1. Au: AM05 calculated band-gap energy 0.00 eV; vs lab value: band gap 0 eV (a metal, no gap)
2. GaRh2Ba2 [R-3m, No. 166]: SevenNet-0 (machine-learned potential) softest optical mode frequency at q = 0 (negative if unstable) 33.72 1/cm
3. MgPb2SnS4 [P2/m], +2.4% uniaxial strain along [100]: LDA atomic volume 22.8 A^3/atom
4. alpha-Ga4GeO8: r2SCAN enthalpy of formation -2.02 eV atom⁻¹